{"formula": "NaHoGeO4", "sg": "Pnma", "xc": "r2SCAN", "average Na vibrational frequency ωav [cm⁻¹]": 203, "average Ho vibrational frequency ωav [cm⁻¹]": 139, "average Ge vibrational frequency ωav [cm⁻¹]": 300, "average O vibrational frequency ωav [cm⁻¹]": 445}
{"formula": "Cu3TaTeSe3", "sg": "R3m", "xc": "r2SCAN", "refractive index for light polarized perpendicular to the c axis": 2.642, "nc": 2.677}
{"formula": "ordered Hf0.875Zr0.125O2", "sg": "I-4m2", "case": "XPS O 1s signal, reference: IrO2, in space group 136", "xc": "r2SCAN", "core-level binding energy referenced to the VBM [eV]": 527.77, "XPS chemical shift [eV]": -2.23, "initial-state core-level shift [eV]": -3.85, "screening contribution to the core-level shift [eV]": 1.62}
{"formula": "Bi2NiMnO6", "sg": "C2/c", "case": "at T = 600 K", "xc": "r2SCAN+U", "κL along a in a single 100 nm grain [W m-1 K-1]": 1.4, "lattice thermal conductivity κL of an individual 100 nm crystallite along the b axis [W m-1 K-1]": 1.4, "lattice thermal conductivity κL of an individual 100 nm crystallite along the c axis [W m-1 K-1]": 1.4}
{"formula": "LiScP2O7", "sg": "P21", "case": "holes", "xc": "HSE06 + spin-orbit coupling", "remark": "The holes are so heavy that they may hop rather than move in bands, which the calculation assumes", "maximum power factor divided by relaxation time at room temperature [×10¹⁰ W/(m K² s)]": 12, "maximum power factor divided by relaxation time at 600 K [×10¹⁰ W/(m K² s)]": 12, "maximum power factor divided by relaxation time at 900 K [×10¹⁰ W/(m K² s)]": 10}
{"formula": "perovskite NdGaO3", "xc": "r2SCAN", "1D u_rms(Nd) at 0 K [angstrom]": 0.032, "1D u_rms(Ga) at 0 K [angstrom]": 0.034, "1D u_rms(O) at 0 K [angstrom]": 0.054}
{"formula": "ordered Mg0.2Cd0.8Te", "sg": "R3m", "xc": "HSE06 + spin-orbit coupling", "Seebeck coefficient at zero doping and 900 K with 1/τ(E) ∝ DOS(E) [uV/K]": -840}
{"formula": "tetragonal CsN3", "sg": "I4/mcm", "xc": "r2SCAN", "average Cs vibrational frequency ωav [cm⁻¹]": 55, "average N vibrational frequency ωav [cm⁻¹]": 595}
{"formula": "CuZn2GaS4", "sg": "I-42m", "xc": "r2SCAN", "remark": "signs depend on the cell's orientation", "clamped-ion electro-optic coefficient r63 [pm/V]": 0.80, "clamped-ion electro-optic coefficient r41 [pm/V]": 0.82}
{"formula": "primitive-mixed CuAu Cu2ZnSnS4", "case": "electrons in the conduction band", "xc": "HSE06 + spin-orbit coupling", "maximum power factor per unit relaxation time (PF/τ) for Seebeck magnitudes ≥ 100 μV/K at room temperature [×10¹⁰ W/(m K² s)]": 3.3}
{"formula": "Pb2VO2F5", "sg": "P-1", "case": "holes", "xc": "HSE06 + spin-orbit coupling", "maximum power factor divided by relaxation time at room temperature [×10¹⁰ W/(m K² s)]": 9.1, "maximum power factor divided by relaxation time at 600 K [×10¹⁰ W/(m K² s)]": 17, "maximum power factor divided by relaxation time at 900 K [×10¹⁰ W/(m K² s)]": 21}
{"formula": "SmMnSbO", "sg": "P4/nmm", "xc": "r2SCAN and PBEsol+U", "electronic contribution to the dielectric constant": 10.4, "ionic dielectric constant": 10.7, "RI": 3.23, "Δn": 0.398, "reflectance R (hν < Eg)": 0.278, "optical polarizability [Å³ per formula unit]": 14.7}
{"formula": "ordered AgSn0.5Ge0.5S2", "sg": "Pmn2_1", "case": "electrons in the conduction band", "xc": "HSE06 + spin-orbit coupling", "absolute Seebeck coefficient S(T = 300 K) at doping level N = 1e+18 cm⁻³ [uV/K]": -524, "absolute Seebeck coefficient S(T = 300 K) at doping level N = 1e+19 cm⁻³ [uV/K]": -330, "absolute Seebeck coefficient S(T = 300 K) at doping level N = 1e+20 cm⁻³ [uV/K]": -167, "absolute Seebeck coefficient S(T = 300 K) at doping level N = 1e+21 cm⁻³ [uV/K]": -77}
{"formula": "stannite-type Cu2CdSiTe4", "case": "free holes", "xc": "r2SCAN + spin-orbit coupling", "remark": "The undoped crystal's own electrons and holes change the coefficient by 10 μV/K or more up to 10¹⁸ per cm³ at 600 K and up to 10¹⁹ at 900 K, and the second set's often at heavier doping and lower temperature too. Those values hang on the gap, and on giving electrons and holes the same relaxation time. r2SCAN usually makes a gap too narrow. HSE06 gives these bands a gap of 1.10 eV", "absolute Seebeck coefficient S(T = 300 K) at doping level N = 1e+18 cm⁻³ [uV/K]": 440, "absolute Seebeck coefficient S(T = 300 K) at doping level N = 1e+19 cm⁻³ [uV/K]": 248, "absolute Seebeck coefficient S(T = 300 K) at doping level N = 1e+20 cm⁻³ [uV/K]": 94, "absolute Seebeck coefficient S(T = 300 K) at doping level N = 1e+21 cm⁻³ [uV/K]": 35}
{"formula": "brownmillerite-type Ca2Al2O5", "xc": "r2SCAN", "O rms displacement from equilibrium along a, ⟨u_a²⟩^(1/2), at 298 K [angstrom]": 0.075, "rms displacement u_rms of O along [010] at T = 298 K [angstrom]": 0.074, "O c-axis RMS displacement at 298 K [angstrom]": 0.079}
{"formula": "PtSi", "sg": "Cmcm", "xc": "PBEsol + spin-orbit coupling", "ħω_p,a [eV]": 3.3, "ωp (E ∥ b) [eV]": 2.2, "plasma frequency ωp along c [eV]": 3.4, "experiment": "PtSi (Pnma): plasma energy 3.69 eV (film, IR ellipsometry)"}